DFT results

Rh₄La₃Ge₄ (space group #71) by r2SCAN => bulk modulus 119 GPa
sigma-phase Rh₄Ta₁₁ by r2SCAN => bulk modulus 237 GPa
Tl₂Ba₅I₂ (space group #64) by r2SCAN+rVV10 => bulk modulus 20 GPa
PdSr₂O₃ (space group #71) by r2SCAN => bulk modulus 110 GPa
WNbTa₃ (space group #12) by r2SCAN => bulk modulus 216 GPa
CdCu₂SiTeS₃ (space group #8) by r2SCAN+rVV10 => bulk modulus 75 GPa
CuMoO4-III (space group P-1) by r2SCAN => bulk modulus 105 GPa; vs experimental value: bulk modulus 67 GPa (α, powder, second-order Birch-Murnaghan fit, B0' fixed at 4, high-pressure XRD)
PtGeS (space group #29) by r2SCAN => bulk modulus 147 GPa
Ir₃Ba₂O₉ (space group #197) by r2SCAN => bulk modulus 86 GPa
Li4Sn3Se8 (space group C2/m) by r2SCAN => bulk modulus 37 GPa
ilmenite NaSbO₃ (space group #148) by r2SCAN+rVV10 => bulk modulus 89 GPa
Lu3Al5O12 (space group Ia-3d) by r2SCAN => bulk modulus 194 GPa; vs experimental value: bulk modulus 189 GPa (single crystal, from single-crystal elastic constants)
Ru₅Fe₁₁ (space group #123) by r2SCAN => bulk modulus 209 GPa
Ni₇GeO₁₆ (space group #164) by r2SCAN+U+rVV10 => bulk modulus 85 GPa
La2SnO5 (space group Pnma) by r2SCAN => bulk modulus 143 GPa
GaZn₂Ba₆ (space group #139) by r2SCAN+rVV10 => bulk modulus 16 GPa
Tl₂GeSe₃ (space group #2) by r2SCAN+rVV10 => bulk modulus 22 GPa
orthorhombic Cu₂GeSe₃ (space group #44) by r2SCAN+rVV10 => bulk modulus 71 GPa
Al₂CaO₄ (space group #11) by r2SCAN+rVV10 => bulk modulus 173 GPa
In₇GeIrO₈ (space group #216) by r2SCAN => bulk modulus 134 GPa
V4SiC2 (space group P63/mmc) by r2SCAN => bulk modulus 227 GPa
BaK₆Br₈ (space group #225) by r2SCAN+rVV10 => bulk modulus 14 GPa
Zr₃La₅N₈ (space group #166) by r2SCAN => bulk modulus 172 GPa
Ni4AuAl3 (space group P4/mmm) by r2SCAN => bulk modulus 180 GPa